- cubic GdLaPd4 (space group F-43m): DFT (PBEsol) ΔEf -0.8 eV atom⁻¹
- delta-hafnium mononitride: r²SCAN+rVV10 (remark: doubtful: it includes the strain energy of another functional's geometry) relative energy vs. the P63/mmc polymorph -19.25 meV/atom
- α-BFO, +0.5% biaxial strain in the (0001) plane: DFT (PBE) maximum local spin moment 3.706 Bohr magnetons, E_strain 0.429 meV/atom, average in-plane stress (σxx + σyy)/2 (tensile > 0) 1.350 GPa [observed: unstrained BiFeO3 (perovskite, R3c): ordered moment 3.7 μB (for Fe, neutron diffraction)]
- hexagonal VN (vanadium mononitride) (space group P6_3mc): SCAN average volume per atom 11 Å³ per atom [observed: VN (Fm-3m): volume 8.82 Å³/atom (293 K, diffraction)]
- GeSb4S4 (space group P-3m1): DFT-LDA average volume per atom 23 Å³ per atom
- fluorite-type Al2Cu, -2% biaxial strain in the (001) plane: r2SCAN meta-GGA wavenumber of the lowest-lying optical phonon at the Brillouin zone centre (negative if imaginary) 271.0 cm^-1
- SrCa6Cd (space group P4/mmm), +0.8% biaxial strain in the (001) plane: DFT (PBEsol) average volume per atom 38 Å³ per atom
- tetragonal ordered Ta0.5Nb0.5Ru3 (space group P4/mmm), -1.5% uniaxial strain along [100]: r2SCAN meta-GGA (remark: doubtful) E_strain 2.406 meV/atom
- B2 rubidium bromide, +2.25% uniaxial strain along [110]: DFT (PBE) average volume per atom 37 Å³ per atom [observed: unstrained RbBr (Fm-3m): volume 40.65 Å³/atom (diffraction)]
- cubic Mn (manganese metal) (space group Im-3m): DFT-LDA near-Fermi-level density of states (DOS, window half-width ≈ 0.2 eV) 2.064 states/eV per atom, avg. Fermi velocity vF 3.296 10⁵ m/s
- orthorhombic ordered W0.5Mo0.5Se2 (space group Pmmn), -1% uniaxial strain along [010]: PBE+D3(BJ) E_strain 0.425 meV/atom, uniaxial tensile stress (negative in compression) -0.709 GPa
- BaSnS2 (space group P21/c), +2% uniaxial strain along [010], other dimensions held: r2SCAN meta-GGA (remark: without LO-TO splitting) maximum zone-center phonon frequency (no LO-TO splitting) 288 cm^-1
- monoclinic ordered Sn0.375Si0.625 (space group Cm), at 8 GPa: PET-OMat-S (machine-learned potential) average volume per atom 23 Å³ per atom
- SnCdO2 (space group Cm), on the lattice of SnGeO2: rev-vdW-DF2 average electron effective mass 0.81 m_e
- tetragonal NbAg (space group P4/nmm): r2SCAN meta-GGA near-Fermi-level density of states (DOS, window half-width ≈ 0.2 eV) 0.744 states/eV per atom
- GdGa3O6 (space group Cm): MACE-MPA-0 (machine-learned potential) Hill shear modulus 40.45 GPa, E_VRH 109.5 GPa, polycrystalline Poisson's ratio ν (Hill average) 0.353, isotropic aggregate VP 5.405 km/s, shear sound speed (polycrystalline) 2.574 km/s, Debye temperature ΘD from the average sound velocity 370.6 K
- tetragonal ordered Ba0.5Ca0.5WO4 (space group I-4), at 15 GPa: r2SCAN meta-GGA theoretical E_gap 4.5 eV
- hexagonal Ag2CuIn (space group P-6m2), at 4 GPa: r2SCAN meta-GGA (remark: doubtful) near-Fermi-level density of states (DOS, window half-width ≈ 0.2 eV) 0.222 states/eV per atom
- Ta2O5 (space group C2/m), -1.5% biaxial strain in the (001) plane, other dimensions held: HSE06@PBE theoretical smallest direct gap 3.931 eV [observed: unstrained Ta2O5 (Amm2): band gap 4.0 eV (powder, diffuse reflectance)]
- Cd2SnGeO6 (space group R3), +1.6% biaxial strain in the (0001) plane: DFT-LDA average electron effective mass 0.13 m_e
- orthorhombic ordered SnS0.75Se0.25 (space group Imm2): mBJ theoretical E_gap 0.6 eV [observed: SnS0.75Se0.25 (alloy, orthorhombic, Pnma): smallest direct gap 1.2 eV (film, UV-Vis transmission)]
- tetragonal perovskite lead titanium oxide, +0.8% uniaxial strain along [110]: optB88-vdW mh* (harmonic average over directions) 0.475 m_e
- K4CdMn3F12 (space group Cmmm): PBE+U ΔEf -2.9 eV atom⁻¹
- α-germanium monosulfide: GW (G₀W₀@PBEsol) theoretical E_gap 1.4 eV [observed: band gap 1.56 eV (orthorhombic layered alpha-GeS, 300 K, optical absorption)]
- NbAs (space group I41md), +1.2% biaxial strain in the (001) plane: DFT (PBEsol) E_strain 4.856 meV/atom, average in-plane stress (σxx + σyy)/2 (tensile > 0) 3.910 GPa
- B1 yttrium arsenide: DFT (PBEsol) average volume per atom 24 Å³ per atom [observed: volume 24.21 Å³/atom (diffraction)]
- hexagonal RhCu (space group P6_3/mmc): DFT (PBE) (remark: doubtful) spin polarization P close to the Fermi level -15.96 %, maximum local spin moment 0.225 Bohr magnetons
- hexagonal ordered Hf0.375Zr0.625N (space group P-6m2), +1.5% uniaxial strain along [0001]: r2SCAN meta-GGA near-Fermi-level density of states (DOS, window half-width ≈ 0.4 eV) 0.263 states/eV per atom, E_strain 4.042 meV/atom, uniaxial tensile stress (negative in compression) 7.410 GPa
- rhombohedral antimony: DFT (PBEsol) (remark: without LO-TO splitting) maximum zone-center phonon frequency (no LO-TO splitting) 138 cm^-1 [observed: highest zone-centre phonon 155.8 cm⁻¹ (single crystal, 7 K, femtosecond pump-probe reflectivity)]
- SnSe, sheet: HSE06 hybrid DFT theoretical E_gap 1.6 eV
- orthorhombic InSc2F9 (space group Cmmm): DFT (PBEsol) Debye temperature ΘD from the average sound velocity 467.3 K
- hexagonal ordered GaTe0.5Se0.5 (space group P-6m2), -1% uniaxial strain along [11-20]: PBE+D3(BJ) unit-cell edge length c 16.30 Å, mass per unit volume 5.305 g/cm³, average nearest-neighbour interatomic distance 2.508 Å, shortest Se–neighbor distance in the first coordination shell 2.517 Å, distance from Se to its farthest first-shell neighbor 2.526 Å, strain averaged over the two transverse directions 0.223 %